Compound, Symmetry, Case, Functional, Computed band gap [eV], experiment
RbHg2ScTe4, I222, +1.5% shear strain between [010] and [100], r²SCAN, 1.51, -
Ti₃TaTl₂C₂, P3m1, at p = 3 GPa, r2SCAN+SOC, 0.00, -
Al₇N₅P₂, R3m, -, r²SCAN, 0.00, -
YFeIn, C2/m, at p = 2 GPa, PBEsol+DMFT, 0.00, -
Ta3Ru, Pm-3n, -, OFR2, 0.00, -
TiZrSnS₆, R3, -, vdW-DF, 0.32, -
Y₂Ni₄AlSi₃, P4̄m2, "(001) plane strained biaxially by +1.6%, remaining dimensions unchanged", vdW-DF-C09, 0.00, -
C₄H₅N₃O₂, P1, [010] axis strained uniaxially by -2%, DD-r2SCANH, 4.97, -
Ti₅Ru₆Al, Immm, -, HSE, 0.00, -
gamma-Si3N4, Fd-3m, +1.5% biaxial strain in the (111) plane, DD-RSH-CAM, 5.06, "unstrained Si3N4 (cubic spinel, Fd-3m): band gap 4.8 eV (powder, soft X-ray absorption and emission spectroscopy)"
Ag₂CaGeS₂Se₂, Fmm2, -, evGW0@r2SCAN, 2.36, -
AuPb, P6₃/mmc, -, r2SCAN-L, 0.00, -
AuCu2GeTe4, I-42m, -, GGA-PBEsol, 0.00, -
CsHg₂GaTe₄, I222, -, DFT-LDA, 1.07, -
MoNbCo2Si4, P-4m2, -, DFT-LDA, 0.00, -
C₄H₆Se₂, Fdd2, -, HSE06+D3(BJ), 4.12, -
LaGaO3, Imma, -, PBEsol+U, 3.47, "LaGaO3 (orthorhombic perovskite, Pnma): band gap 4.4 eV"
Sr2ZnPBi, Cmc21, at 4 GPa, HSE12, 0.63, -
Mg₄Sn₃, Immm, -, HSE, 0.00, -
CaGaAsO, P6₃mc, sheared by +0.75% between the [0001] and [11̄00] axes, r²SCAN, 2.10, -
MgBeHg₄Se₆, P3m1, -, HSE, 0.42, -
CsK₂MnSe₄, I4̄2m, ferromagnetic alignment, B1WC, 1.83, -
wurtzite CdTe, P63mc, +2.4% shear strain between [11-20] and [1-100], r²SCAN, 1.15, "CdTe (P63mc): band gap 1.47 eV (film, UV-Vis absorption)"
Ti₂CoNiSi₂, R3m, "(0001) plane strained biaxially by +3%, remaining dimensions unchanged", HSE, 0.00, -